Calculated properties

Calculations on defect chalcopyrite mercury indium selenide with rVV10 yield an a-axis lattice constant of 5.964 Å and a lattice constant c of 11.791 Å. Measurements on it find a = 5.764, c = 11.8 Å. Calculations on Cs3Bi2I6Cl3 (P-3m1) with PBE0 yield an a-axis lattice constant of 8.376 Å and a lattice constant c of 10.208 Å. Experimentally, Cs3Bi2I6Cl3 (P-3m1) has a = 8.244, c = 10.034 Å (trigonal layered <111> halide perovskite, 300 K, synchrotron powder XRD refinement). With BEEF-vdW, we obtain for Sr2SnS3F2 (Pnma, #62) an a-axis lattice constant of 6.057 Å, a lattice parameter b of 19.253 Å and a lattice constant c of 6.074 Å. Experimentally, it has a = 5.936, b = 18.842, c = 5.949 Å (diffraction, on the paper's own axes). Calculations on Cd4P2I3 (Pbca, #61) with vdW-DF-cx yield an a-axis lattice constant of 12.540 Å, a lattice parameter b of 12.899 Å and a lattice constant c of 12.640 Å. Experiment gives Cd4P2I3 (Pbca) a = 12.654, b = 12.89, c = 12.725 Å (diffraction, on the paper's own axes). Calculations on LuCoC2 (Amm2, #38) with HSE06 yield an a-axis lattice constant of 3.418 Å, a lattice parameter b of 4.417 Å and a lattice constant c of 5.975 Å. As measured, it has a = 3.423, b = 4.489, c = 5.992 Å (orthorhombic CeNiC2-type, 298 K, Amm2 setting, single crystal XRD, on the paper's own axes). Calculations on half-Heusler MnPtSn (F-43m, #216) with SCAN yield an a-axis lattice constant of 6.169 Å. Measurements on it find a = 6.25 Å (cubic half-Heusler, 300 K, powder XRD). With HSE06, we obtain for Fe2SiO4 (Pnma) an a-axis lattice constant of 10.497 Å, a lattice parameter b of 6.081 Å and a lattice constant c of 4.822 Å. Experiment gives Fe2SiO4 (Pnma) a = 10.47, b = 6.086, c = 4.818 Å (296 K, diffraction, on the paper's own axes). Calculations on beta-sodium disulphide (P63/mmc, #194) with HSE06 yield an a-axis lattice constant of 4.479 Å and a lattice constant c of 10.276 Å. When it is measured, a = 4.494, c = 10.228 Å (β, Li2O2 type, X-ray diffraction). With optB86b-vdW, we obtain for triclinic CuWO4 (P-1) an a-axis lattice constant of 4.705 Å, a lattice parameter b of 4.899 Å, a lattice constant c of 5.905 Å, an interaxial angle alpha of 87.65 deg, a unit-cell angle β of 82.49 deg and a unit-cell parameter γ of 87.07 deg. In the lab, it shows a = 4.709, b = 5.845, c = 4.884 Å (triclinic cuproscheelite, powder x-ray diffraction, on the paper's own axes). Calculations on α-manganese(II) molybdate with MS2 yield an a-axis lattice constant of 10.463 Å, a lattice parameter b of 9.470 Å, a lattice constant c of 7.133 Å and a unit-cell angle β of 106.72 deg. Measurements on it find a = 10.469, b = 9.516, c = 7.143 Å (single crystal, single-crystal X-ray diffraction, on the paper's own axes). Calculations on 1T-titanium(IV) selenide with optB88-vdW yield an a-axis lattice constant of 3.551 Å and a lattice constant c of 6.083 Å. Experimentally, TiSe2 (P-3m1) has a = 3.528, c = 6.003 Å. Calculations on Ba2HgS5 (Pnma, #62) with r2SCANh yield an a-axis lattice constant of 12.228 Å, a lattice parameter b of 8.718 Å and a lattice constant c of 8.423 Å. When it is measured, a = 12.19, b = 8.677, c = 8.371 Å (293 K, diffraction, on the paper's own axes). With rVV10, we obtain for C14 zirconium dialuminide an a-axis lattice constant of 5.296 Å and a lattice constant c of 8.773 Å. Experiment gives it a = 5.284, c = 8.75 Å (295 K, powder X-ray diffraction). Calculations on alpha-quartz germanium(IV) oxide with BLYP yield an a-axis lattice constant of 5.173 Å and a lattice constant c of 5.822 Å. Experimentally, it has a = 4.987, c = 5.652 Å (α-quartz type, 299 K). With revPBE, we obtain for zirconium tin carbide MAX phase (P63/mmc, #194) an a-axis lattice constant of 3.388 Å and a lattice constant c of 14.818 Å. Measurements on it find a = 3.36, c = 14.6 Å. With BEEF-vdW, we obtain for gadolinium sesquioxide (Gd2O3) (Ia-3, #206) an a-axis lattice constant of 10.920 Å. Measurements on it find a = 10.8 Å (powder XRD).